DFT results

Within MACE-MPA-0 (machine-learned potential), ScCoPd (Imma) is found to have a volume of 15.7 Å³ per atom.

Within GFN1-xTB (tight binding), ordered Ga0.5Al0.5P0.375As0.625 (Pm) (+1.6% uniaxial strain along [010]) is found to have a volume of 22.5 Å³ per atom.

Within SevenNet-l3i5 (machine-learned potential), Sn2GeS3 (P-3m1) is found to have a volume of 23.4 Å³ per atom.

CoCuSn2 (Pnnm) was studied in DFT (PBE), where its volume equals 18.0 Å³ per atom.

Rb2PtCl4 (P4/mmm) was studied in r2SCAN meta-GGA, where its volume equals 32.4 Å³ per atom.

Within MACE-MPA-0+D3(BJ) (machine-learned potential), tetragonal Ruddlesden-Popper Sr3Hf2O7 (I4/mmm) (-1.6% biaxial strain in the (001) plane) is found to have a volume of 14.4 Å³ per atom.

Within PBE+D3, ordered In0.5Al0.5As0.5Sb0.5 (R3m) is found to have a volume of 29.3 Å³ per atom.

Within DFT (PBEsol), Ag6ZnSn (Pmm2) is found to have a volume of 17.1 Å³ per atom.

Within DFT (PBE), Cs2O (R-3m) is found to have a volume of 39.1 Å³ per atom. Measurements on it find a volume of 33.10 Å³/atom (diffraction).

Within DFT (PBE), NaAgClI (R3m) (at 2 GPa) is found to have a volume of 25.6 Å³ per atom.

Within DFT-LDA, ZrNbSiGe (Pmm2) is found to have a volume of 16.7 Å³ per atom.

ScGaO3 (R32) was studied in MACE-MPA-0 (machine-learned potential), where its volume equals 11.0 Å³ per atom.

Within DFT (PBE), ordered AlP0.8As0.2 (R3m) is found to have a volume of 21.4 Å³ per atom.

Within PBE+D3(BJ), ordered W0.5Mo0.5S1.5Te0.5 (P3m1) is found to have a volume of 18.9 Å³ per atom.

Within RPBE, cubic MgO2 is found to have a volume of 10.1 Å³ per atom.

Within DFT (PBEsol), PtTi3Si4 (Amm2) is found to have a volume of 14.3 Å³ per atom.

Within GFN1-xTB (tight binding), TaMo3S4Se4 (P3m1) (+2% biaxial strain in the (0001) plane) (remark: doubtful: it relaxed to a cell whose proportions differ from the given one's by over 8%) is found to have a volume of 19.3 Å³ per atom.

Within vdW-DF-C09, In2GaPAs2 (Imm2) (+1.5% biaxial strain in the (100) plane) is found to have a volume of 26.4 Å³ per atom.

ordered LuTa0.5Nb0.5O4 (P2) (-1.2% biaxial strain in the (010) plane) was studied in DFT (PBE), where its volume equals 12.2 Å³ per atom.

Within PET-OMAD-S (machine-learned potential), ZrSiGeC (R3m) is found to have a volume of 18.3 Å³ per atom.

Within PET-OMAD-S (machine-learned potential), TaNb3N4 (P3m1) (at 3 GPa) is found to have a volume of 10.5 Å³ per atom.

TiSnSe4 (P-3m1) (+1.5% biaxial strain in the (0001) plane) was studied in PBE+D3(BJ), where its volume equals 23.5 Å³ per atom.

berlinite-type GaPO4 was studied in r2SCAN meta-GGA, where its volume equals 12.9 Å³ per atom. In the lab, GaPO4 (P3121) shows a volume of 12.60 Å³/atom (173 K, diffraction).

Within r²SCAN+rVV10, BAs (P63/mmc) is found to have a volume of 18.5 Å³ per atom. When BAs (F-43m) is measured, the volume is 13.63 Å³/atom (diffraction).

Within DFT (PBEsol), MgZnSi2O6 (R3) is found to have a volume of 8.9 Å³ per atom.

Na3Eu3GeAs4 (P63mc) was studied in PBE+U, where its volume equals 27.9 Å³ per atom.

Within PBE+D3(BJ), 1T-PtSe2 is found to have a volume of 19.8 Å³ per atom. Experiment gives it a volume of 20.18 Å³/atom (diffraction).

RuCu9Al2 (P-3m1) (at 2.5 GPa) was studied in r2SCAN meta-GGA, where its volume equals 11.9 Å³ per atom.

Within DFT (PBE), TiCrSe2 (P-3m1) is found to have a volume of 18.2 Å³ per atom.

Within DFT (PBE), Sm11Ni4In9 (Cmmm) is found to have a volume of 25.1 Å³ per atom.

Within PET-OMat-S (machine-learned potential), PbTe (P63/mmc) is found to have a volume of 43.8 Å³ per atom. Experiment gives PbTe (Fm-3m) a volume of 33.61 Å³/atom (298 K, diffraction).

Within rigid-ion Morse (force field), ordered BaZr0.5Ti0.5O3 (Pmm2) is found to have a volume of 13.8 Å³ per atom.